Simulation summary

* ScGaO₃ (space group R32): PBE bulk modulus 184 GPa
* Fe₂Pt₃PdNi₂ (space group Pmm2): PET-OMat-S (machine-learned potential) bulk modulus 140 GPa
* HfCoPtSi₂ (space group Cmme): PET-OMat-S (machine-learned potential) bulk modulus 183 GPa
* tantalum carbide (space group P6₃/mmc), NiAs-type input structure: SevenNet-0 (machine-learned potential) bulk modulus 269 GPa [lab value: TaC (Fm-3m): bulk modulus = 330 GPa (298 K, isothermal)]
* AgAl3 (space group Pm-3m): EAM (force field) bulk modulus 96 GPa
* Ge₂Si (space group C2/m): r²SCAN bulk modulus 82 GPa
* rock-salt SnSe (space group Fm-3m): LDA bulk modulus 60 GPa [lab value: SnSe (alpha-SnSe, GeS type, orthorhombic Pnma): bulk modulus = 31.1 GPa (synchrotron powder XRD in DAC)]
* CdZn₃S₃Se (space group P3m1): PET-OMat-S (machine-learned potential) bulk modulus 61 GPa
* ZrSiC₂ (space group P3m1): PET-OMat-S (machine-learned potential) bulk modulus 155 GPa
* ordered Sc₀.₈In₀.₂N (space group I4/m): PET-OMat-S+D3(BJ) (machine-learned potential) bulk modulus 200 GPa
* Ge3Sn (space group Cm): GFN1-xTB (tight binding) bulk modulus 68 GPa
* CaF2-type PtGa₂: PBEsol bulk modulus 133 GPa